DFT results

HSE06 hybrid DFT predicts that Cd2Zn2S3Se [Cm] has a ΔHf of -0.85 eV atom⁻¹.
r2SCAN meta-GGA predicts that Si substituting for Ga (site 3 of 3) in Ga3Al4N7 [Cm] (1 in 6) has an a-axis length of 13.57 Å, a b lattice parameter of 3.119 Å, a c lattice constant of 7.631 Å, a doped-site bond distance d_avg, averaged over the 4 nearest neighbours of 1.782 Å and a relative change in volume per atom of -1.207 %.
GW (G0W0 from PBEsol) predicts that a neutral tellurium interstitial in SrPbTeO6 [P312] (27-site supercell) has a computed largest gap near EF of 2.653 eV and a computed energy separation between the highest filled and lowest empty states of 2.653 eV.
DFT (PBEsol) predicts that the (110) surface plane of Zr3Ti2Zn [P4/mmm] (t_film = 8.6 Å) has a DOS near EF (about ±0.2 eV) of 1.471 states/eV per atom.
DFT (PBEsol) gives the (111) surface plane of Y2Ni6B [Fm-3m] (t_film = 8.9 Å) a surface formation energy of 1.49 J/m2.
PET-OMat-S (machine-learned potential) predicts that the (010) surface plane of MgHgS2 [Pna21] (t_film = 8.1 Å) has a surface formation energy of 0.30 J/m2.
PBEsol+DMFT gives Co3NiCu2 [Pm] a maximum dynamically screened moment of a d shell in the paramagnetic state of 1.278 μ_B, a largest unscreened (instantaneous) d-shell local moment of 1.730 μ_B and a m*/m_band of 3.632.
r²SCAN+D3(BJ) gives Mo5S6Se4 [Cm] a hole eff. mass (directional harmonic avg.) of 0.805 m₀.
DFT (PBEsol) gives ScNaV2O7 [C2] an atomic volume of 13.6 Å^3/atom.
r²SCAN+rVV10 predicts that CaNi2Zn3 [P6/mmm] (remark: doubtful) has a DOS near EF (about ±0.4 eV) of 0.437 states/eV per atom.
r2SCAN meta-GGA gives the (110) surface plane of ScTe (scandium monotelluride) [P4/nmm] (t_film = 11.3 Å) an average nearest-neighbor distance ⟨dNN⟩ of 2.877 Å, a z_max − z_min of the slab's atomic positions of 9.304 Å and a closest atom–atom distance of 2.813 Å.
DD-r²SCANH predicts that tetragonal yttrium niobate [I41/a] has a computed largest gap near EF of 6.494 eV and a computed energy separation between the highest filled and lowest empty states of 6.494 eV. In the lab, YNbO4 (C2/c) shows a band gap of 4.1 eV.
r2SCAN meta-GGA predicts that tin incorporated on the lead sublattice (next to 2 S and 4 Se) in Pb2SSe [Cmmm] (x_Sn = 3.12%) has a computed largest gap near EF of 0.498 eV and a computed energy separation between the highest filled and lowest empty states of 0.498 eV. Measurements on undoped PbS0.5Se0.5 (alloy, Fm-3m) find a band gap of 0.33 eV (300 K).
r2SCAN meta-GGA predicts that the neutral hydrogen interstitial in Ca6MoO8 [Fm-3m] (30-atom supercell, referenced to the pure elements) has a formation enthalpy of 0.56 eV.
HSE06 hybrid DFT predicts that the (11-20) surface of Co2Pd2Ni [R3m] (6.5 Å film) (remark: doubtful: the run may have ended in a false, metastable or unconverged electronic or spin state) has a DOS near EF (about ±0.2 eV) of 0.226 states/eV per atom, a degree of spin polarisation around EF of 2.26 % and a maximum atom-resolved spin moment of 2.250 μ_B.
vdW-DF-cx gives Ti2NbGe2 [P4/mbm] a DOS near EF (about ±0.4 eV) of 0.558 states/eV per atom.
DFT (PBEsol) gives cadmium incorporated on the zinc sublattice (site 5 of 7) in MgHfZn11 [P-1] (substituted fraction x = 1/22) a substitution energy of 0.35 eV.
HSE06 hybrid DFT predicts that yttrium incorporated on the scandium sublattice in Sc2HfN2 [R-3m] (substituted fraction x = 1/14) has a DOS near EF (about ±0.4 eV) of 0.418 states/eV per atom.
HSEsol gives Y2ZrIr3 [P63/mmc] a computed band gap of 0.00 eV.
rev-vdW-DF2 predicts that the (100) surface plane of PdPb2 [I4/mcm] (t_film = 6.9 Å) (remark: doubtful) has a vacuum work function of 3.67 eV.
HISS gives the (110) surface plane of Pt3AuZn4 [P4/mmm] (t_film = 6.0 Å) (remark: doubtful: it includes the strain energy of another functional's geometry) a surface formation energy of 1.58 J/m2.
DFT (PBEsol) gives Pb5Se4Te [I4/mmm] an elastic stiffness constant C44 of 16.19 GPa, a Poisson's ratio (Hill) of 0.262, a longitudinal sound speed in the polycrystalline material of 3.284 km/s, a S-wave velocity of the polycrystalline material of 1.865 km/s and a θD from elastic constants of 199.9 K.
DFT (PBEsol) gives Sn2Si7C3 [Cm] a DOS near EF (about ±0.4 eV) of 0.196 states/eV per atom.
DFT (PBEsol) gives the (110) surface of CaRhN [P4/mmm] (10.1 Å film) a vacuum work function of 3.43 eV.